Simulation summary

1. BaHf4S8 in R3m: r2SCAN meta-GGA average volume per atom 27 Å³/atom
2. SiI3 in R-3: r2SCAN+D4 average volume per atom 42 Å³/atom [experiment: volume = 40.90 Å³/atom (173 K, diffraction)]
3. CsRhPd2Sb2 in P-3m1: DFT (PBEsol) average volume per atom 25 Å³/atom
4. α-CdCrO4: r2SCAN+rVV10 average volume per atom 14 Å³/atom [experiment: volume = 14.29 Å³/atom (diffraction)]
5. LiMgHg5 in P4/mmm: DFT (PBEsol) average volume per atom 22 Å³/atom
6. Zn7Nb2N8 in F-43m: r2SCAN meta-GGA average volume per atom 12 Å³/atom
7. LiZn3BO5 in P1: r2SCAN meta-GGA average volume per atom 10 Å³/atom
8. SrZnI4 in I222: r2SCAN+rVV10 average volume per atom 39 Å³/atom
9. ZrMoGe in Pnma: r2SCAN meta-GGA average volume per atom 17 Å³/atom
10. BeGeF6 in R-3: r2SCAN+U average volume per atom 10 Å³/atom
11. TlLaTeO6 in P312: r2SCAN meta-GGA average volume per atom 15 Å³/atom
12. LaRuN2 in P4/mmm: r2SCAN meta-GGA average volume per atom 14 Å³/atom
13. Mg6V4As2O21 in C2/m: r2SCAN meta-GGA average volume per atom 12 Å³/atom
14. NO2Cl in Cmcm: optB86b-vdW average volume per atom 20 Å³/atom
15. Ba3SiS in Pm-3m: r2SCAN meta-GGA average volume per atom 42 Å³/atom
16. Ca3SnH2 in Cmcm: HSE06 hybrid DFT average volume per atom 22 Å³/atom [experiment: volume = 21.93 Å³/atom (296 K, diffraction)]
17. BiNbO4 in Pnna: r2SCAN meta-GGA average volume per atom 14 Å³/atom [experiment: volume = 13.83 Å³/atom (diffraction)]
18. Sr2BeO3 in C2/m: r2SCAN meta-GGA average volume per atom 13 Å³/atom
19. Ti3Ta2Sb in P-3m1: r2SCAN meta-GGA average volume per atom 18 Å³/atom
20. LiBaP in P-6m2: r2SCAN meta-GGA average volume per atom 25 Å³/atom
21. BaZnSb8 in P4/nmm: r2SCAN+rVV10 average volume per atom 29 Å³/atom
22. TlLaSe2 in Fd-3m: r2SCAN+rVV10 average volume per atom 32 Å³/atom
23. Na2HfSe3 in C2/m: r2SCAN+rVV10 average volume per atom 23 Å³/atom
24. CuSH in R3m: r2SCAN+rVV10 average volume per atom 14 Å³/atom